Calculated properties

DFT-LDA run on ZnTe [P63/mmc] finished: atomic volume = 27.2 Å³/atom; vs experiment: ZnTe (F-43m): volume 28.22 Å³/atom (diffraction)
GGA-PBEsol run on CaSc2Sn2 [P4mm] finished: atomic volume = 34.0 Å³/atom
r²SCAN run on Ti4In2SiO [P-3m1] finished: atomic volume = 16.6 Å³/atom
r²SCAN+rVV10 run on 1T-TaS2 [P-3m1], uniaxial strain ∥ [1-100]: +1% finished: atomic volume = 19.5 Å³/atom; vs experiment: unstrained TaS2 (Fmm2): volume 35.06 Å³/atom (diffraction)
EDIP (force field) run on 4H-SiC [P63mc], (11-20) biaxial strain, ε = +2% finished: atomic volume = 10.7 Å³/atom; vs experiment: unstrained SiC (24-layer polytype, R3m): volume 10.37 Å³/atom (diffraction)
GGA-PBEsol run on ordered Cd0.125Zn0.875S0.75Te0.25 [P3m1], (11-20) biaxial strain, ε = +0.5% finished: atomic volume = 22.1 Å³/atom
GGA-PBEsol run on rock-salt CdTe [Fm-3m] finished: atomic volume = 27.0 Å³/atom; vs experiment: CdTe (F-43m): volume 34.01 Å³/atom (diffraction)
PET-MAD-S 1.6 (machine-learned potential) run on Sc2Ta2GaAs [F222], -1.6% biaxial strain in the (010) plane finished: atomic volume = 17.5 Å³/atom